Rb2LiVS4 (#70)
functional: DD-r2SCANH with spin-orbit coupling
calculated band gap: 3.61 eV

RbCuZnS2 (#87)
functional: r2SCAN
formation energy per atom: -0.87 eV atom⁻¹

LiSrSbF6 (#31)
functional: r2SCAN+rVV10
calculated direct gap E_g^dir: 5.06 eV

USbS (I4/mmm)
functional: the free ion's multiplets
300 K effective moment of the f-block ion in the free-ion limit: 3.8 μ_B

ZrGeTe4 (#36)
functional: HSE06
calculated band gap: 0.75 eV
measured: band gap = 0.5 eV (photoresponse onset)

Ca4In2Te5 (P-3m1)
functional: HSE06
calculated direct gap E_g^dir: 1.51 eV

Cs3Mo2Br3Cl6 (#160)
functional: r2SCAN+U+rVV10
density: 4.04 g/cm3
signed distance to the hull of all other phases (positive above): 15 meV per atom

Mn2CoH7 (#5)
functional: r2SCAN
formation energy per atom: -0.04 eV atom⁻¹

RbReN3Cl5 (#71)
functional: r2SCAN+rVV10
formation energy per atom: -0.96 eV atom⁻¹

manganese(III) chloride (#166)
functional: r2SCAN+rVV10
total magnetic moment per atom: 0.62 μB per atom

AgHf2IrTe4 (#227)
functional: r2SCAN
volume per atom: 29.9 Å^3/atom

BeGeF4 (#11)
functional: HSE06
calculated band gap: 6.63 eV

CaAlGeH (P3m1)
functional: PBE
formation energy per atom: -0.46 eV atom⁻¹

Li3Ga (#166)
functional: PBE
volume per atom: 16.1 Å^3/atom

Ag3Co2F7 (Fmm2)
functional: r2SCAN+U
formation energy per atom: -1.73 eV atom⁻¹

Na2InAlTe4 (#82)
functional: r2SCAN
shear modulus: 7.1 GPa
tensile modulus: 19.2 GPa

CrBO3 (R-3c)
functional: r2SCAN+rVV10
bulk modulus: 220 GPa

AgMgO2 (#140)
functional: a study of an altermagnet's splitting in HSE06 (with r2SCAN's k-mesh correction)
HSE06 mean altermagnetic band splitting: 0.007 eV

Ni2Al2Si (P3m1)
functional: r2SCAN
volume per atom: 12.9 Å^3/atom

PbF3 (#132)
functional: HSE06
calculated band gap: 3.21 eV

NaBeAs (#129)
functional: r2SCAN+rVV10
volume per atom: 17.0 Å^3/atom
measured: NaBeAs (P63/mmc): volume = 18.85 Å³/atom (diffraction)

ZrNi2Si3 (#139)
functional: r2SCAN
shear modulus: 104 GPa
tensile modulus: 260 GPa

Rb2FeCl6 (#225)
functional: r2SCAN+U+rVV10
calculated band gap: 0.00 eV

LuPtSi (#189)
functional: PBE
calculated band gap: 0.00 eV